## YPdP [P63/mmc], +2% biaxial strain in the (0001) plane
r2SCAN+rVV10 results
remark: doubtful: the average over energy may be far from the value at the Fermi level itself, and can even change the other way
density of states within about 0.2 eV of the Fermi level: 0.298 states/eV per atom

## Cu5Au3 [Cmmm]
EAM (force field) results
volume: 13.9 Å³/atom

## TlRb2AsO4 [Imm2]
r²SCAN results
lowest optical phonon at the zone centre (negative if imaginary): 30.72 cm⁻¹
mean electronic relative permittivity: 3.176
long-wavelength refractive index (mean over directions): 1.782

## TiVWCo [Imm2]
rev-vdW-DF2 results
density of states within about 0.4 eV of the Fermi level: 0.805 states/eV per atom

## Al2PAs [R3m]
LDA results
hole mass (harmonic mean over directions): 0.278 m_e

## Cu2MgSiS4 [I-42m]
r²SCAN results
volume: 18.6 Å³/atom
expt.: Cu2MgSiS4 (Pmn21): volume = 18.83 Å³/atom (293 K, diffraction)

## CuIr2Ta [I4/mmm]
r²SCAN results
lowest optical phonon at the zone centre (negative if imaginary): 136.9 cm⁻¹

## PbSe2 [Pa-3], fixed PbS2 cell
BEEF-vdW results
calculated smallest direct gap: 0.515 eV

## SrIrZn2 [R3m], -3% biaxial strain in the (0001) plane
r²SCAN results
volume: 21.2 Å³/atom

## TaZrSe4 [C2/m]
r2SCAN+D3(BJ) results
volume: 23.6 Å³/atom

## B5N3PAs [Imm2], P = 4 GPa
HSE06 results
calculated band gap: 1.26 eV

## Zn4SSe2Te [I-4]
PBEsol results
volume: 22.8 Å³/atom

## VZnAgO4 [I-4], +0.8% biaxial strain parallel to (100)
PBEsol results
energy relative to the unstrained cell: 0.419 meV/atom
mean in-plane stress, positive in tension: 0.565 GPa

## NiIrTa [P63/mmc]
r²SCAN results
resistivity from phonons at 300 K (in the basal plane): 32.47 μΩ cm
resistivity from phonons at 300 K (along c): 16.08 μΩ cm
electron-phonon coupling constant λ: 0.206
electrons' mean free path at 300 K: 13.16 nm

## quartz (SiO2) [P3221], P = 1.5 GPa
r²SCAN results
bulk modulus: 46 GPa
expt.: SiO2 (quartz, P3121) at ambient pressure: bulk modulus = 38 GPa (300 K)

## YGa [Cmcm]
HSE06 results
volume: 24.1 Å³/atom
expt.: volume = 23.79 Å³/atom (diffraction)

## Hf6C2O [P-31m]
HISS results
density of states within about 0.4 eV of the Fermi level: 0.525 states/eV per atom

## NbTaV [I4mm]
r²SCAN results
phonon-limited resistivity at 300 K: 33.9 μΩ cm

## GaAlLi2I8 [C2], +1.5% uniaxial deformation along [001], cell otherwise fixed
LAK results
calculated band gap: 3.35 eV

## La4S2TeSeH4 [C2/m], +0.8% biaxial strain in the (001) plane
r²SCAN results
lattice constant a: 17.75 Å
lattice constant b: 4.154 Å
lattice constant c: 7.134 Å
density: 5.744 g/cm³
mean distance to the nearest neighbour: 2.617 Å
shortest distance from La to its first shell of neighbours: 2.353 Å

## ThNa2Sb2 [P-3m1]
HSE06 results
energy of formation: -0.77 eV/atom

## AlGa2In2P5 [I-4m2]
SCAN+rVV10 results
energy of formation: -0.43 eV/atom

## MgAl2TiO6 [R3], -2.4% uniaxial strain along [0001]
rigid-ion Morse (force field) results
energy relative to the unstrained cell: 5.662 meV/atom
uniaxial stress, positive in tension: -8.024 GPa

## GaPt5P [P4/mmm]
WC results
volume: 15.0 Å³/atom